DFT results

intermetallic ScPd14Zn [P4/mmm, tetragonal], Vac_Pd (q = 0) (site 5 of 5), 32-atom simulation cell | r2SCAN+SOC | density of states within about 0.4 eV of the Fermi energy 0.995 states/eV per atom
intermetallic Sc4Pd2AuIn [R-3m, rhombohedral], Ni_Pd, 1 out of 8 | GGA-PBEsol | substitutional energy 1.0 eV
HgCu2SiS2TeSe [P1, triclinic] | HSE | calculated band-gap energy 1.2 eV
intermetallic Pd3In (311) [Pm-3m, cubic], film 6.0 angstroms in thickness | vdW-DF-C09 | density of states within about 0.2 eV of the Fermi energy 0.643 states/eV per atom
ordered Ga0.25Al0.75Sb [Pm, monoclinic], Vac_Al (q = 0) (site 1 of 3), 32-atom simulation cell | HSE | calculated maximum bandgap in the neighbourhood of the Fermi energy 0.847 eV | calculated energy gap between occupied and unoccupied states 0.000 eV
yttrium cobalt silicide (YCoSi) [P4/nmm, tetragonal] | r2SCAN+rVV10 | density of states within about 0.2 eV of the Fermi energy 0.569 states/eV per atom
PdBaSbO6 [P312, trigonal], Pd_i (q = 0), 27-atom simulation cell | r2SCAN+rVV10 | density of states within about 0.4 eV of the Fermi energy 0.102 states/eV per atom
lanthanum tungsten nitride (La2WN4) [Fddd, orthorhombic], (001) surface plane, film 16.4 angstroms in thickness | HSE | electron affinity 3.4 eV
intermetallic TiCoPdGa [I-4m2, tetragonal], Zn_Ga, 1 out of 8 | r²SCAN | lattice constant a 3.893 Å | unit cell dimension c 7.071 Å | average distance from the dopant site to its 12 nearest neighbors 2.668 Å | lattice volume change on a per-atom basis -0.177 %
barium bismuth oxide (BaBi2O4) [R-3m, rhombohedral] | HISS | electron band mass 1.67 m0
lead telluride (PbTe2) [Pa-3, cubic], (001) surface plane, film 15.3 angstroms in thickness | HSEsol | calculated smallest direct gap 1.070 eV
L12 Rh3Nb (111), film 4.4 angstroms in thickness | GGA-PBEsol | specific surface energy 2.6 J/m^2
ReTa2S5Se [Cm, monoclinic] | LDA | density of states within about 0.2 eV of the Fermi energy 0.384 states/eV per atom
ZnHgSSe [P222_1, orthorhombic] | HSE | calculated maximum bandgap in the neighbourhood of the Fermi energy 1.135 eV | calculated energy gap between occupied and unoccupied states 1.135 eV
intermetallic YAu2Al2 (100) [I4/mmm, tetragonal], film 6.1 angstroms in thickness | r2SCAN+D3(BJ) | electron work function 4.1 eV
Sr2LaTaO6 [C2/m] | r²SCAN | electron band mass 0.80 m0
orthorhombic dichromium boride | r²SCAN | cell volume per atom 9 A^3/atom; vs measured: Cr2B (I4/mcm): volume = 9.67 Å³/atom (diffraction)
SnTiS3Se, Sn_Ti (q = 0) (next to 4 S and 2 Se) in a sheet, 36-atom simulation cell | HSE | calculated maximum bandgap in the neighbourhood of the Fermi energy 1.155 eV | calculated energy gap between occupied and unoccupied states 1.155 eV
Ti8C4O3 [C2/m, monoclinic], Si_C (site 3 of 3), 1 out of 8 | GGA-PBEsol | substitutional energy 3.7 eV
intermetallic La2Pt3NiIn2 [P3m1, trigonal] | PET-OMat-S (machine-learned potential) | ΔEf -0.8 eV per atom
Sc2Se2Te (100) [Immm, orthorhombic], film 7.8 angstroms in thickness | HSE | specific surface energy 0.8 J/m^2
intermetallic W2PtPd3 [Pmm2, orthorhombic] | GGA-PBEsol | elastic-constant Debye temperature TD 382.3 K
barium manganese platinum oxide (BaMnPtO6) [P312, trigonal], (11-20) surface plane, film 10.2 angstroms in thickness | HSE | magnetic moment 0.1 Bohr magnetons per atom
Zr3S2Se3Te [Cm, monoclinic], sheet, 2 monolayers | mBEEF | VBM depth below vacuum 5.6 eV